Simulation summary

formula, space group, system, functional, remark, result, measured
monoclinic TiMo₈, "C2/m, no. 12", "(1 0 0) surface, thickness t = 12.0 Å", DFT-HSE06, -, density of electronic states g(E) within roughly 0.2 eV on either side of the Fermi level 0.430 states/eV per atom, -
orthorhombic CsTlK₂S₂, "Pmn2₁, no. 31", -, DFT-r2SCAN, -, electron effective mass m* 0.72 m_0, -
M-yttrium orthotantalate, -, "point defect Na(Y), 1 out of 4", mBJ, -, calculated max. energy gap near E_F 2.621 eV; calculated HOMO-LUMO gap 0.053 eV, undoped YTaO4 (C2/c): band gap = 5.0 eV (transmittance)
perovskite calcium ruthenium trioxide, -, -, DFT-PBEsol, -, V/N 11.1 A^3/atom, volume = 11.29 Å³/atom (diffraction)
tetragonal MnNi₂Zn, "P4/mmm, no. 123", "neutral point defect Ni(Mn), 32 atoms per supercell", DFT-r2SCAN, -, average nearest-neighbor outward relaxation at the defect site -0.025 Å; maximum atomic displacement in the host lattice 0.029 Å, -
monoclinic InGa₃Al₄As₈, "C2, no. 5", "neutral point defect Va(Al) (site 1 of 3), 32-atom supercell, referenced to the pure elements", DFT (LDA), doubtful: it includes the strain energy of another functional's geometry, defect formation enthalpy ΔH_f 3.75 eV, -
Ga2Al3N5, C2/m, -, PET-OMat-S (machine-learned potential), -, Hill shear modulus 167.5 GPa; polycrystalline Young's modulus (Hill) 405.2 GPa; ν_H 0.209; polycrystalline P-wave velocity 9.190 km s⁻¹; v_t (polycrystal) 5.573 km s⁻¹; θ_D from the mean sound velocity 883.4 K, -
monoclinic HfW₃Pd₄Si₄, "Pm, no. 6", -, DFT-HSE06, -, calculated VBM–CBM gap 0.00 eV, -